According to r2SCAN+rVV10, NaNd5Se8 [I-4] has a volume of 25.2 Å³ per atom.
According to r2SCAN+rVV10, ordered InSb0.5As0.5 [P-4m2] has a volume of 31.3 Å³ per atom.
At the r2SCAN level, Ca2Nb2O7 [P-1] shows a volume of 14.6 Å³ per atom. Experimentally, Ca2Nb2O7 (Pna21) has a volume of 12.73 Å³/atom (293 K, diffraction).
According to r2SCAN, Ba3Ni2O6 [I4/mmm] has a volume of 14.9 Å³ per atom.
According to r2SCAN, Rb5Sb2P2 [C2/m] has a volume of 38.3 Å³ per atom.
According to r2SCAN, La3Ga5GeO14 [P3] has a volume of 12.9 Å³ per atom.
At the r2SCAN level, Bi2O2(SO4) [C2/c] shows a volume of 13.1 Å³ per atom.
At the r2SCAN level, Er3Fe5O12 garnet shows a volume of 11.6 Å³ per atom.
According to r2SCAN, Lu6Zn23 [Fm-3m] has a volume of 16.4 Å³ per atom.
According to r2SCAN, FeIr5 [C2/m] has a volume of 13.9 Å³ per atom.
According to r2SCAN, V6Mo [R-3] has a volume of 13.6 Å³ per atom.
According to HSE06, CaGe4O9 [C2] has a volume of 12.2 Å³ per atom.
At the r2SCAN level, Ag3SiS4 [I-42m] shows a volume of 21.7 Å³ per atom.
At the r2SCAN+rVV10 level, ordered PbZr0.2Ti0.8O3 [Cmm2] shows a volume of 13.1 Å³ per atom.
At the r2SCAN level, CoBe [Pm-3m] shows a volume of 8.5 Å³ per atom. As measured, CoBe (Pm-3m) has a volume of 8.85 Å³/atom (diffraction).
According to r2SCAN, Ga3O3(AsO4) [R3m] has a volume of 11.6 Å³ per atom.
At the r2SCAN level, LiH2PO3 [Pna2_1] shows a volume of 10.2 Å³ per atom.
At the r2SCAN+U level, Cu2ZnMn3O8 [P4_332] shows a volume of 10.3 Å³ per atom.
According to r2SCAN+rVV10, Y2GeO5 [C2/c] has a volume of 13.9 Å³ per atom. As measured, it has a volume of 14.09 Å³/atom (300 K, diffraction).
According to r2SCAN, scheelite-type RbTcO4 [I41/a] has a volume of 18.7 Å³ per atom. Experiment gives it a volume of 18.70 Å³/atom (diffraction).
At the r2SCAN level, ordered Mg2In2.5Ga0.5 [P-1] shows a volume of 22.6 Å³ per atom.
At the r2SCAN+rVV10 level, Sb3Te2 [R-3m] shows a volume of 30.5 Å³ per atom.
According to r2SCAN, Ag2Ta4O11 [R-3c] has a volume of 12.1 Å³ per atom.
At the r2SCANh level, ordered Mg0.5Hg0.5SiP2 [I-4] shows a volume of 20.9 Å³ per atom.